CuPd$_{5}$As [P4/mmm, tetragonal] / SevenNet-0 (machine-learned potential) / bulk modulus 149 GPa
NaMg$_{2}$InSe$_{2}$S$_{2}$ [Fmm2, orthorhombic] / PBEsol / bulk modulus 42 GPa
ordered LiBa$_{0.5}$Sr$_{0.5}$As [P-3m1, trigonal] / SevenNet-l3i5 (machine-learned potential) / bulk modulus 36 GPa
tellurium (Te) [P3$_{1}$21, trigonal], 1.5 GPa / r²SCAN / bulk modulus 30 GPa [experimental value: Te (P3121) at ambient pressure: bulk modulus 23 GPa (measurement temperature between 1 and 300 K)]
Pt$_{3}$IrSi$_{2}$ [P-4m2, tetragonal] / r²SCAN / bulk modulus 245 GPa
KBC [P-6m2, hexagonal] / r²SCAN / bulk modulus 128 GPa
Y$_{2}$AuZnSi$_{2}$ [P-6m2, hexagonal] / r²SCAN / bulk modulus 97 GPa
Ca$_{5}$MgSSe$_{5}$ [Cm, monoclinic] / PBEsol / bulk modulus 55 GPa
B2 ScCu [Pm-3m, cubic] / PBEsol / bulk modulus 98 GPa
TiNbSe$_{4}$ [P-3m1, trigonal] / rVV10 / bulk modulus 41 GPa
Cs$_{3}$SO$_{4}$F [P-43m, cubic] / PBEsol / bulk modulus 26 GPa
Mo$_{2}$CrMn$_{3}$ [R-3m, rhombohedral] / PBEsol / bulk modulus 299 GPa
SnHg$_{2}$Se$_{2}$Te [Imm2, orthorhombic] / r²SCAN (remark: doubtful: it relaxed to a cell whose proportions differ from the given one's by over 8%) / bulk modulus 23 GPa
TiSi4C5 [I-4m2] / PBEsol / bulk modulus 208 GPa
Ta$_{3}$Si$_{4}$ [I4/mmm, tetragonal] / PBEsol / bulk modulus 194 GPa
In$_{2}$HfN$_{3}$ [P-3m1, trigonal] / PBEsol (remark: doubtful: two programs disagree under PBEsol) / bulk modulus 109 GPa
ordered CsK$_{0.5}$Rb$_{0.5}$AuP [Pm, monoclinic] / SevenNet-l3i5 (machine-learned potential) / bulk modulus 14 GPa
Fe$_{2}$Pd [Cmmm, orthorhombic] / EAM (force field) / bulk modulus 153 GPa
Sr$_{2}$CuAl [R3m, rhombohedral] / PBEsol / bulk modulus 21 GPa
ordered NbAs$_{0.25}$P$_{0.75}$ [C2, monoclinic] / PBEsol / bulk modulus 197 GPa
Mg$_{6}$TiO$_{8}$ [Fm-3m, cubic] / LDA / bulk modulus 153 GPa
BaO4IBr [Aea2] / SevenNet-l3i5 (machine-learned potential) (remark: doubtful: the cell is unstable against strain in DFT) / bulk modulus 19 GPa
LaY3Ag4Te8 [P1] / MACE-MPA-0+D3(BJ) (machine-learned potential) / bulk modulus 44 GPa
PtNi$_{3}$Si$_{2}$ [P4mm, tetragonal] / PBEsol / bulk modulus 221 GPa
Ti$_{2}$N$_{2}$O [Cmc2$_{1}$, orthorhombic] / LDA / bulk modulus 104 GPa
AlBaPdSi₂ [I4mm, tetragonal] / HSE06 / bulk modulus 76 GPa
Sr$_{2}$Hf$_{3}$O$_{8}$ [C2/m, monoclinic] / MACE-MPA-0 (machine-learned potential) / bulk modulus 106 GPa
PtNi$_{2}$Si$_{4}$ [R-3m, rhombohedral] / HSE06 / bulk modulus 184 GPa
Ba$_{2}$CaNbO$_{6}$ [C2/m, monoclinic] / PBEsol / bulk modulus 112 GPa
2H delafossite copper(I) gallium oxide / PBEsol / bulk modulus 168 GPa [experimental value: CuGaO2 (delafossite, R-3m): bulk modulus 202 GPa (powder)]
K$_{2}$Ag$_{2}$TiS$_{4}$ [C222, orthorhombic] / PBEsol / bulk modulus 28 GPa
In$_{2}$B$_{3}$P$_{5}$ [Imm2, orthorhombic] / PET-OMAD-S (machine-learned potential) / bulk modulus 105 GPa